When triclinic MnTe7Se8O32 (space group P1) is calculated with HSE06, the computed electronic band gap is 2.46 eV.
We ran HSE06 on monoclinic KC4ON3H2 (space group P21/c) and found that its computed electronic band gap is 5.08 eV.
We ran r2SCAN on tetragonal Zn2GeSe4 (space group I-42m) and found that its computed electronic band gap is 2.00 eV.
When monoclinic Sn3Cd2O8 (space group C2/m) is calculated with HSE06, the computed electronic band gap is 2.91 eV.
When hexagonal CuKSe (space group P63/mmc) is calculated with HSE06 with spin-orbit coupling, the computed electronic band gap is 1.38 eV.
Measurements on Mg2GeSe4 (Pnma) find a band gap of 2.02 eV (orthorhombic, single crystal). When orthorhombic Mg2GeSe4 (space group Pnma) is calculated with HSE06, the computed electronic band gap is 2.43 eV.
When monoclinic RuCa2Ge2 (space group C2/m) is calculated with r²SCANh, the computed electronic band gap is 0.00 eV.
Experimentally, Ru2Zr (P63/mmc) has a band gap of 0 eV (C14, a metal, no gap). We ran r2SCAN on MgZn2-type Ru2Zr and found that its computed electronic band gap is 0.00 eV.
We ran HSE06 on scheelite-type SrMoO4 (space group I41/a) and found that its computed electronic band gap is 5.22 eV.
We ran r2SCAN on Y4GeN3 (space group P63/mmc) and found that its computed electronic band gap is 0.00 eV.
When Zr3WN6 (space group Ia-3) is calculated with G0W0 with spin-orbit coupling, the computed electronic band gap is 1.67 eV.
When DyCu4Ga8 (space group I4/mmm) is calculated with r2SCAN (remark: 4f levels left out), the computed electronic band gap is 0.00 eV.
When NiZr2Te4 (space group P-3m1) is calculated with r²SCAN+rVV10, the computed electronic band gap is 0.00 eV.
We ran HSE06 on monoclinic SnCs2Se3 (space group C2/m) and found that its computed electronic band gap is 2.80 eV.
We ran HSE06 on orthorhombic Bi2CdSr2 (space group Cmc21) (remark: without spin-orbit coupling) and found that its computed electronic band gap is 0.47 eV.
We ran HSE06 on monoclinic ordered IrSb0.125As2.875 (space group Pm) and found that its computed electronic band gap is 0.70 eV.
We ran HSE06 on stannite CdAg2GeSe4 and found that its computed electronic band gap is 0.85 eV.
We ran DD-r²SCANH with spin-orbit coupling on monoclinic AlCuTeS (space group Cc) and found that its computed electronic band gap is 2.66 eV.
When orthorhombic GaKSb4 (space group Pnma) is calculated with r²SCAN+rVV10, the computed electronic band gap is 0.56 eV.
We ran HSE06+D3 on OsW7S16 (space group Cm) and found that its computed electronic band gap is 1.02 eV.
When trigonal Zr2HfSe6 (space group P-3m1) is calculated with HSE06+D3, the computed electronic band gap is 0.60 eV.
We ran r²SCAN+rVV10 on trigonal GaSiO3 (space group P-31m) and found that its computed electronic band gap is 4.63 eV.
We ran HSE06 on hexagonal ScHCl2 (space group P63/mmc) and found that its computed electronic band gap is 4.15 eV.
We ran evGW0 on Ag2MgSiSeS3 (space group Cm) and found that its computed electronic band gap is 2.85 eV.
We ran HSE06 on cubic Cs3CoN6O12 (space group Fm-3) and found that its computed electronic band gap is 4.57 eV.
When rhombohedral Bi4Ga4CdS (space group R3m) is calculated with HSE06, the computed electronic band gap is 0.00 eV.
When monoclinic CaGeSe2 (space group Pm) is calculated with an optimally tuned hybrid with spin-orbit coupling, the computed electronic band gap is 1.10 eV.
As measured, ScLaO3 (Pnma) has a band gap of 6.0 eV (onset of optical conductivity). When rhombohedral ScLaO3 (space group R-3c) is calculated with r²SCAN+rVV10, the computed electronic band gap is 4.62 eV.
We ran HSE06 on triclinic Ca5TiSn4B10O30 (space group P-1) and found that its computed electronic band gap is 4.99 eV.
We ran HSE06 on orthorhombic KLaSiC4N8 (space group P21212) and found that its computed electronic band gap is 5.29 eV.
When orthorhombic ZrY2O5 (space group Pnma) is calculated with r2SCAN, the computed electronic band gap is 4.54 eV.
When Ta (Im-3m) is measured, the band gap is 0 eV (a metal, no gap). We ran r2SCAN on Ta (space group P63/mmc) (no spin) and found that its computed electronic band gap is 0.00 eV.